Calculations on Zn5S3SeTe (space group Imm2) (-1.5% biaxial strain in the (001) plane, other dimensions held) with WC yield an electron effective mass of 0.14 electron masses.
With PBE, we obtain for ordered Al0.25Ga0.75Sb (space group P-43m) a lattice constant a of 6.220 Å, a density of 4.990 g/cm³ and a mean distance to the nearest neighbour of 2.693 Å.
With PBE+U, we obtain for the barium copper vanadium oxide Ba2Cu2VO5 (space group Cmmm) a magnetic moment of 0.16 μB per atom.
With PBE, we obtain for Si2GeO6 (space group C222) (+1.6% uniaxial deformation along [100]) (remark: doubtful) a hole mass (harmonic mean over directions) of 2.857 m_e.
With PBE, we obtain for TlReS4 (space group I41/amd) a formation energy of -0.24 eV per atom.
Calculations on the Co-Pd compound Co2Pd (space group I4/mmm) with PBE yield a Drude plasma energy (along c) of 5.333 eV, a resistivity times mean free path, ρλ (mean over directions) of 7.311 10⁻¹⁶ Ω m², a resistivity times mean free path, ρλ (in the basal plane) of 6.053 10⁻¹⁶ Ω m² and a resistivity times mean free path, ρλ (along c) of 12.51 10⁻¹⁶ Ω m².
Calculations on Cd3MgSe3Te (space group P3m1) (+1% uniaxial strain along [11-20]) with PET-MAD-S 1.6 (machine-learned potential) yield a volume of 30.0 Å³ per atom.
With LDA, we obtain for TlAl2CAs (space group P4mm) a formation energy of 0.17 eV per atom.
With PBE, we obtain for B2 NiSi (space group Pm-3m) a density of states within about 0.2 eV of the Fermi level of 0.334 states/eV per atom.
With PBEsol, we obtain for the Ba-Au compound BaAu5 (space group P6/mmm) (+3% uniaxial deformation along [1-100]) a volume of 21.5 Å³ per atom. In the lab, unstrained BaAu5 (P6/mmm) shows a volume of 21.23 Å³/atom (diffraction).
Calculations on rock-salt TaC (space group Fm-3m) with PBE yield a density of states within about 0.2 eV of the Fermi level of 0.321 states/eV per atom and a mean Fermi velocity of 9.487 10⁵ m/s.
Calculations on LiBaLaHf3O9 (space group P3m1) with PET-MAD-S 1.6 (machine-learned potential) yield a volume of 14.1 Å³ per atom.
With PBEsol, we obtain for the copper gallium fluoride CuGaF4 (space group R-3m) a magnetic moment of 0.02 μB per atom.
With PBE+U, we obtain for Li4VO4F (space group Cc) a formation energy of -2.63 eV per atom.
With PBEsol, we obtain for the iron iridium nickel silicide FeIr3Ni2Si3 (space group P3m1) a density of states within about 0.2 eV of the Fermi level of 0.676 states/eV per atom, a spin polarisation near the Fermi level of 9.08 % and a largest spin moment on one atom of 1.470 μB.
With PBE0, we obtain for the lithium copper aluminum oxide LiCu3Al4O8 (space group C2) a calculated smallest direct gap of 3.839 eV.